Calculated properties

Compound, Space group, Case, Functional, Remark, Result, measured
CrYAsS, "P4/nmm, #129", -, DFT (PBEsol), -, mean atomic volume 19.8 Å³/atom, -
Cu2CsI3, "Cmcm, #63", -, PBE+rVV10L, -, calculated minimum direct band gap 2.159 eV, -
Pd2CoFe9, "P4/mmm, #123", +0.75% biaxial strain parallel to (001), DFT-LDA, -, calculated bandgap 0.00 eV, -
NiPdPt2Ge4, "Pm, #6", -, PET-OMat-S (machine-learned potential), -, formation energy from the elements -0.42 eV atom⁻¹, -
Sn2LaRbO6, "I-42m, #121", -, DFT-LDA, doubtful: it includes the strain energy of another functional's geometry, formation energy from the elements -2.42 eV atom⁻¹, -
GaInAsSb, R3m, -, revPBE, without LO-TO splitting, highest phonon wavenumber at q = 0 (without LO–TO splitting) 226 cm-1, -
LuLa3O6, "Cm, #8", -, DFT-LDA, -, average electron effective mass 1.31 m0, -
AuCuSn2, P-3m1, -2.4% uniaxial strain along [0001], DFT (PBE), -, mean density of states in a window of roughly ±0.2 eV centred on EF 0.338 states/eV per atom; Fermi-surface average of vF 11.37 10⁵ m/s; strain energy Es 4.736 meV per atom; axial stress under uniaxial loading (tensile positive) -3.040 GPa, -
Sc2InBN4, "I-4m2, #119", -, DFT-LDA, -, reciprocal of the direction-averaged inverse hole effective mass 0.518 m0, -
columbite titanium(IV) oxide, -, +1.2% biaxial strain parallel to (010), PET-OMat-S (machine-learned potential), -, mean atomic volume 10.6 Å³/atom, unstrained TiO2 (P42/mnm): volume 10.41 Å³/atom (diffraction)
Ge5SiN8, "I-4, #82", -, HSE06@PBE, -, calculated bandgap 3.41 eV, -
HgPt5P, "P4/mmm, #123", -, DFT (PBE), -, mean atomic volume 16.3 Å³/atom, -
TaPb2LaO6, "R-3, #148", -, HSE06@PBE, -, calculated bandgap 4.05 eV, -
Zn2HgCd3S6, "Cm, #8", "[100] axis strained by +2.4%, remaining dimensions unchanged", RPBE, -, reciprocal of the direction-averaged inverse hole effective mass 0.391 m0, -
Zn2GeHfO6, "R3, #146", -, DFT (PBEsol), -, unit-cell parameter a 5.174 Å; cell parameter along the c axis 13.78 Å; density ρ 7.452 g cm⁻³; average nearest-neighbor distance 1.951 Å; shortest Zn–neighbor distance in the first coordination shell 1.999 Å; longest Zn bond length in the first coordination shell 2.242 Å, -
WGeSi, "Pm, #6", +2% biaxial strain parallel to (001), DFT (PBE), -, longest Ge bond length in the first coordination shell 2.789 Å; out-of-plane strain ε⊥ for the (001) orientation -0.659 %, -
B2NP, "P3m1, #156", -0.5% axial strain in the [1-100] direction, DFT (PBEsol), -, mean atomic volume 8.7 Å³/atom, -
Cd3MnSe4, Pmm2, -, MACE-MPA-0 (machine-learned potential), -, incompressibility 42 GPa, -
Pb3Sn9O16, "C222, #21", -, PW91, doubtful: the gap is so narrow that the bands may be inverted, average electron effective mass 0.26 m0, -
HfZr3O8, "Pmm2, #25", -0.75% axial strain in the [100] direction, DFT (PBEsol), -, average electron effective mass 0.79 m0, -
Mo2ZnCdO8, "P2, #3", -, PBE0@PBE, -, calculated minimum direct band gap 4.760 eV, -
Ni6SbTe2, "I4mm, #107", -, PET-OMat-S (machine-learned potential), -, formation energy from the elements -0.16 eV atom⁻¹, -
MoTiSi2, "Pmmm, #47", -, WC, -, mean density of states in a window of roughly ±0.2 eV centred on EF 0.511 states/eV per atom; Fermi-surface average of vF 5.057 10⁵ m/s, -
SnSiC2, P63mc, -, DFT (PBE), -, average electron effective mass 0.32 m0, -
Al6Ru4YEu, "P6/mmm, #191", [1-100]–[0001] shear strain: +1.5%, PET-OMat-S (machine-learned potential), -, strain energy Es 0.771 meV per atom; shearing stress 0.941 GPa, -
SnVS2Se2, "P3m1, #156", +1.6% biaxial strain parallel to (0001), DFT-LDA, -, mean density of states in a window of roughly ±0.2 eV centred on EF 0.502 states/eV per atom; electron spin polarization in an energy window around EF 83.78 %; maximum local spin moment 1.116 Bohr magnetons, -
Ru3Co, P-6m2, "+2% biaxial strain in the (0001) plane, other dimensions held", DFT (PBEsol), -, average nearest-neighbor distance 2.574 Å; shortest Co–neighbor distance in the first coordination shell 2.552 Å; longest Co bond length in the first coordination shell 2.713 Å, -
AlCu3Pd3Fe, "P-4m2, #115", -, AM05, doubtful: it includes the strain energy of another functional's geometry, formation energy from the elements -0.22 eV atom⁻¹, -
cubic perovskite lead(II) titanate, -, initial space group: Pm-3m, r2SCAN meta-GGA, -, formation energy from the elements -2.56 eV atom⁻¹, "PbTiO3 (tetragonal, P4mm): formation enthalpy -1145.2 kJ/mol (298 K)"
Zn5C2Te, "P-62m, #189", -3% biaxial (0001) strain at constant perpendicular cell length, MACE-MPA-0+D3(BJ) (machine-learned potential), without LO-TO splitting, highest phonon wavenumber at q = 0 (without LO–TO splitting) 601 cm-1, -
Zr2Co2In, P4/mbm, -, DFT (PBE), -, mean density of states in a window of roughly ±0.2 eV centred on EF 0.918 states/eV per atom, -
Ge2Au2Te5, P-3m1, on the lattice of Ge2Ga2Te5, HSE06 hybrid DFT, -, calculated bandgap 0.00 eV, -